## Y2Co2RhSn in C2/m
vdW-DF-cx results
near-Fermi-level density of states (DOS, window half-width ≈ 0.2 eV): 0.977 states/eV per atom
DOS spin polarization near E_F: -24.37 %
max. atomic spin moment m_s: 0.268 Bohr magnetons

## Hf2ZrSSe5 in Cm, +2% biaxial strain in the (001) plane, other dimensions held
rVV10 results
calculated direct band gap: 1.158 eV

## CaZn2P2 in P-3m1, uniaxially strained by +1.5% along [11-20]
r2SCAN results
lattice parameter along the a axis: 4.019 angstrom
cell parameter along the c axis: 6.793 angstrom
mass per unit volume: 4.032 g/cm³
average nearest-neighbour interatomic distance: 2.523 angstrom
shortest bond length from Zn to its first coordination sphere: 2.422 angstrom
longest Zn–X distance (X = first-shell neighbor): 2.514 angstrom
observed: unstrained CaZn2P2 (CaAl2Si2 type, P-3m1): a = 4.038, c = 6.836 Å (X-ray diffraction)

## KAlSbH in R3m
PBEsol+D4 results
C13: 10.06 GPa
C33: 44.32 GPa
C44: 11.87 GPa
ν_H: 0.253
v_L (polycrystal): 4.045 km s⁻¹
polycrystalline shear wave velocity: 2.326 km s⁻¹

## As2Te2Se in Immm
r2SCAN+SOC results
atomic volume: 26.7 Å3/atom

## Co2PtNiAlSi in I212121, -1% (100) biaxial strain
LAK results
near-Fermi-level density of states (DOS, window half-width ≈ 0.4 eV): 0.748 states/eV per atom

## MnGa4 in Im-3m, at 2 GPa
rMS-RPBEl results
total magnetic moment per atom: 0.00 μB per atom

## hcp ruthenium, uniaxially strained by +3% along [0001]
EAM (force field) results
atomic volume: 14.1 Å3/atom
observed: unstrained Ru (P63/mmc): volume = 13.55 Å³/atom (diffraction)

## IrRh3 in Pmmm
AM05 results
near-Fermi-level density of states (DOS, window half-width ≈ 0.2 eV): 1.180 states/eV per atom
average Fermi velocity: 4.462 10⁵ m/s

## GaAlP2 in P3m1
PET-OMAD-S (machine-learned potential) results
atomic volume: 20.3 Å3/atom

## LiMgLaPd2 in I-4m2
LDA (VWN) results
near-Fermi-level density of states (DOS, window half-width ≈ 0.2 eV): 0.488 states/eV per atom

## NaTe in P63/mmc
PBEsol results
near-Fermi-level density of states (DOS, window half-width ≈ 0.4 eV): 0.408 states/eV per atom

## hcp silver
LDA results
atomic volume: 16.1 Å3/atom
observed: volume = 17.81 Å³/atom (diffraction)

## Sr2ZnCd3Pb2Si2 in C2
r2SCAN results
atomic volume: 25.5 Å3/atom

## Ag2CuAl in P4mm
TM results
heat of formation: -0.06 eV atom⁻¹

## TlHIBr in Ima2
HSE06 results
calculated E_g: 2.68 eV